Calculated properties

Task: estimate the vdW-DF2 result for NaBH4 (P42/nmc, No. 137).
Answer: bulk modulus 21 GPa
Experiment gives it a bulk modulus of 22.2 GPa (tetragonal).

Task: estimate the AM05 result for ceria (CeO2) (Fm-3m, No. 225).
Answer: volume 13.2 Å³ per atom
When it is measured, the volume is 13.19 Å³/atom (295 K, diffraction).

Q: What does HSE06 give for cubic diamond (C) (remark: without LO-TO splitting)?
A: The highest zone-center phonon frequency is 1372 cm⁻¹.
In the lab, C (Fd-3m) shows a highest zone-centre phonon of 1332 cm⁻¹ (diamond, single crystal, T2g, Raman).

Task: estimate the vdW-DF2 result for olivine-type Mg2GeSe4.
Answer: calculated least direct gap 1.04 eV
Experiment gives it a band gap of 2.02 eV (orthorhombic, single crystal).

Task: estimate the r²SCANh result for Cs2AgSbCl6 double perovskite (Fm-3m, No. 225).
Answer: formation energy -1.53 eV per atom

Q: What does rVV10 give for rock salt CrN (Fm-3m, No. 225)?
A: The bulk modulus is 243 GPa.
In experiments on it, the bulk modulus is 257 GPa (powder, 300 K, synchrotron X-ray diffraction in a large-volume press).

Q: What does RPBE give for MnAl2O4 spinel (Fd-3m, No. 227)?
A: The lattice constant a is 8.339 Å.
In the lab, it shows a = 8.241 Å (spinel).

Q: What does RPBE give for K3CdB5O10 (P21/c, No. 14) (remark: it relaxed far from the starting structure)?
A: The lattice constant a is 8.075 Å, the lattice constant b is 20.062 Å, the lattice constant c is 8.702 Å and the cell angle β is 120.95 degrees.

Q: What does QSGW give for monoclinic Bi2O3 (using the r²SCAN-relaxed structure)?
A: The calculated band gap is 4.40 eV.
As measured, Bi2O3 (P21/c) has a band gap of 2.8 eV (approximate).

Task: estimate the revTPSS result for Ca3Ga3TaSi2O14 (P321, No. 150).
Answer: isotropic shear modulus 36.0 GPa, isotropic Young's modulus 97.0 GPa, isotropic Poisson's ratio 0.347, elastic constant C11 149 GPa, elastic constant C12 74.5 GPa and elastic constant C13 75.5 GPa
Experiment gives it a C11 of 156.3 GPa (impedance and pulse-echo), a C12 of 75.2 GPa (impedance and pulse-echo) and a C13 of 70.6 GPa (4.2 K, ultrasonic pulse-echo).

Task: estimate the rVV10 result for α-GaAsO4.
Answer: formation energy -1.52 eV per atom
Experiment gives it a formation enthalpy of -240.6 kcal/mol (298 K).

Q: What does optB86b-vdW give for B19 TiPd?
A: The lattice constant a is 4.557 Å, the lattice constant b is 2.773 Å and the lattice constant c is 4.859 Å.
Experiment gives TiPd (Pmma) a = 4.55 Å (powder, X-ray diffraction, on the paper's own axes).

Q: What does BEEF-vdW give for FeOCl (Pmmn) (remark: in its own antiferromagnetic order)?
A: The net magnetic moment is 0.00 μB per atom.

Q: What does HSE06 give for barite (BaSO4)?
A: The lattice constant a is 8.909 Å, the lattice constant b is 5.506 Å and the lattice constant c is 7.196 Å.
Experiment gives BaSO4 (Pnma) a = 8.881, b = 5.454, c = 7.157 Å (293 K, diffraction, on the paper's own axes).

Q: What does r²SCAN+rVV10 give for 2H-SnS2 (P-3m1, No. 164)?
A: The volume is 23.1 Å³ per atom.

Task: estimate the revPBE+D3 result for Zn3P2S8 (P-4n2, No. 118).
Answer: formation energy -0.47 eV per atom